| Formula | Space group | Case | expt. | Functional | Remark | Result |
|---|---|---|---|---|---|---|
| cubic LiZrPdAl | F-43m, #216 | - | - | DFT (r2SCAN) | - | orientation-averaged phonon thermal conductivity at 300 K 12.36 W/m-K; average κL at 300 K (isotopically pure) 13.21 W/m-K |
| rock-salt zinc monoxide | - | shear strain of +1.8% between the [110] and [001] directions | unstrained ZnO (P63mc): band gap = 3.44 eV (0 K, direct) | hybrid DFT (HSE06) | - | calculated bandgap 2.63 eV |
| tetragonal Mg3Ti2Ru | P4/mmm, #123 | - | - | HSE12+SOC | doubtful: the run may have ended in a false, metastable or unconverged electronic or spin state | density of states N(E) averaged over approximately EF ± 0.2 eV 0.515 states/eV per atom |
| trigonal Mg5ZnO6 | P-3m1, #164 | +0.75% biaxial strain parallel to (0001) | - | DFT-PBEsol | - | calculated direct gap Eg,dir 3.381 eV |
| tetragonal YTiPt | P4/nmm, #129 | - | - | DFT (LDA) | - | density of states N(E) averaged over approximately EF ± 0.2 eV 0.996 states/eV per atom |
| C15 TiCr2 | - | +3% biaxial strain in (001), no Poisson relaxation | - | MACE-MPA-0 (machine-learned potential) | - | E(ε) − E(0) 27.76 meV atom⁻¹; mean in-plane normal stress in the tension-positive convention 10.31 GPa |
| monoclinic HfPt2S2Se4 | Cm, #8 | - | - | r2SCAN+D3(BJ) | without LO-TO splitting | maximum zone-center phonon frequency (no LO-TO splitting) 338 1/cm |
| ZnCd2HgS4 | P-42m | - | - | rev-vdW-DF2 | - | calculated bandgap 0.59 eV |
| tetragonal caesium tetrachlorozincate | I4/mmm, #139 | - | - | PET-OMat-S (machine-learned potential) | without LO-TO splitting | maximum zone-center phonon frequency (no LO-TO splitting) 226 1/cm |
| MgScZr2 | P4mm | - | - | DFT-PBEsol | - | V/N 22.4 Å³ per atom |
| AlB2-type hafnium diboride | P6/mmm, #191 | - | volume = 9.90 Å³/atom (diffraction) | vdW-DF2 | - | V/N 10.3 Å³ per atom |
| monoclinic HfZrTaNbGe2 | C2/c, #15 | - | - | DFT (r2SCAN) | - | V/N 18.4 Å³ per atom |